## double perovskite TaYSr2O6
r2SCAN0 results
static dielectric constant: 24
experiment: Sr(Y0.5Ta0.5)O3 (alloy, perovskite): static permittivity = 28 (ceramic, microwave frequency)

## cubic NiO [Fm-3m]
revPBE results
static dielectric constant: 27
experiment: static permittivity = 11.75 (298 K)

## LiAl(PO4)(OH) [P-1]
HSE06 hybrid DFT results
static dielectric constant: 7

## monoclinic Ga2BaSi2O8 [C2/c]
DFT-LDA results
static dielectric constant: 8
experiment: Ga2BaSi2O8 (phase not stated): static permittivity = 7.6 (ceramic, at microwave frequency)

## phenakite-type MoLi2O4
B3LYP results
static dielectric constant: 5
experiment: static permittivity = 5.5 (ceramic, microwave frequency, sintered at 540 C)

## rock-salt YbS
B3LYP results
static dielectric constant: 14
experiment: static permittivity = 9.6 (77 K)

## rock-salt SrSe
RPBE results
static dielectric constant: 13
experiment: static permittivity = 8.5

## fergusonite NbSmO4
PBE+D3 results
static dielectric constant: 22
experiment: static permittivity = 17.3 (polycrystal, 95.6% dense, Hakki-Coleman microwave resonator)

## cubic Ga5Dy3O12 [Ia-3d]
r2SCAN+D4 results
static dielectric constant: 12
experiment: static permittivity = 12.36 (two-terminal capacitance at 1 MHz)

## monoclinic WNiO4 [P2/c]
RPBE results
static dielectric constant: 21
experiment: static permittivity = 19.7 (298 K, eps33, at 5-500 kHz)

## wulfenite (PbMoO4) [I41/a]
DFT-LDA results
static dielectric constant: 22
experiment: static permittivity = 40.6 (along c, 297.5 K, dielectric measurement at 1.59 kHz)

## huebnerite WMnO4
revPBE results
static dielectric constant: 21
experiment: static permittivity = 14.3 (298 K, component 22, at 5 to 500 kHz)

## tetragonal MoBaO4
r2SCAN+D3 results
static dielectric constant: 9
experiment: static permittivity = 9.84 (microwave dielectric measurement)

## cubic BAs [F-43m]
PBE0 results
static dielectric constant: 9

## cubic AgI [F-43m]
r2SCAN meta-GGA results
static dielectric constant: 7
experiment: static permittivity = 10 (sphalerite)

## tetragonal KN3 [I4/mcm]
r2SCAN+rVV10 results
static dielectric constant: 5
experiment: static permittivity = 6.9

## triphylite (FeLiPO4)
HSEsol results
static dielectric constant: 8

## bixbyite Sc2O3
r2SCAN+D4 results
static dielectric constant: 15
experiment: static permittivity = 14

## LiBa4Ta3O12 [P63mc]
PBE+D3 results
static dielectric constant: 40
experiment: LiBa4Ta3O12 (8H): static permittivity = 28 (polycrystal, 298 K)

## cubic Ba4NaSb3O12 [Im-3m]
revPBE results
static dielectric constant: 41
experiment: static permittivity = 14.8 (cubic, at 1 MHz)

## TlTiO(PO4) [Pna21]
B3LYP results
static dielectric constant: 22

## BiMg2VO6 [Pnma]
HSE06+D3 results
static dielectric constant: 12

## cubic ZnTe [F-43m]
r2SCAN meta-GGA results
static dielectric constant: 10
experiment: static permittivity = 10.1 (300 K)

## monoclinic double perovskite NbInSr2O6
HSE06 hybrid DFT results
static dielectric constant: 26
experiment: NbInSr2O6 (phase not stated): static permittivity = 26 (ceramic, microwave frequency)

## Si-I
DFT-LDA results
static dielectric constant: 13
experiment: static permittivity = 11.9 (DC)

## orthorhombic FeGdO3 [Pnma]
r2SCAN+rVV10, with HSE06's ε∞ results
static dielectric constant: 29

## ZrO2 [P42/nmc]
HSE06 hybrid DFT results
static dielectric constant: 53
experiment: static permittivity = 26 (tetragonal, ceramic, 298 K, at 100 kHz)

## AlSmO3 perovskite
HSEsol results
static dielectric constant: 18
experiment: static permittivity = 20 (perovskite, ceramic, at microwave frequency)

## langasite-type TaGa3Sr3Si2O14
r2SCAN meta-GGA results
static dielectric constant: 14
experiment: static permittivity = 17.9 (Ca3Ga2Ge4O14 type, single crystal, along c)

## monoclinic SnCaSiO5 [C2/c]
r2SCAN0 results
static dielectric constant: 16
experiment: static permittivity = 11.4 (polycrystal, microwave dielectric measurement)

## monoclinic Ga2SrO4 [P21/c]
revPBE results
static dielectric constant: 12
experiment: static permittivity = 9.2 (ceramic, microwave frequency, sintered at 1275 C)

## monoclinic CuBaB2O5 [C2]
HSE06+D3 results
static dielectric constant: 8
experiment: static permittivity = 7.3 (ceramic, microwave frequency)